Calculated properties

At the r2SCAN+U level, triclinic Co4Na10O9 in P-1, #2 shows a stiffness coefficient c24 of -2.0 GPa, a stiffness coefficient c25 of -1.0 GPa, a stiffness coefficient c26 of 0.6 GPa, a stiffness coefficient c34 of -1.6 GPa, a stiffness coefficient c35 of -6.8 GPa and a stiffness coefficient c36 of 3.2 GPa.

When HoVO4 (I41/amd) is measured, the bulk modulus is 143 GPa (powder, high-pressure X-ray diffraction in argon). At the DFT (r2SCAN) level, tetragonal holmium orthovanadate in I41/amd, #141 shows a shear elastic modulus of 56.1 GPa, a Young's modulus (Y) of 149 GPa, a Poisson ratio of 0.33, a crystal density of 5.92 g/cm³, an incompressibility K of 146 GPa and an A_U of 2.3.

At the DFT (r2SCAN) level, rhombohedral silver tantalate in R-3c, #167 shows a B/G of 2.39, a longitudinal sound velocity of 5.73 km/s, a transverse acoustic velocity of 2.97 km/s, an average sound speed v_avg of 3.32 km/s, a Debye temperature (Θ_D) of 431 K and a theoretical minimum κ_L of 1.2 W/m·K.

According to r2SCAN+rVV10, triclinic C11H9Cl2N3O4 in P-1, #2 has a computed bandgap of 1.31 eV.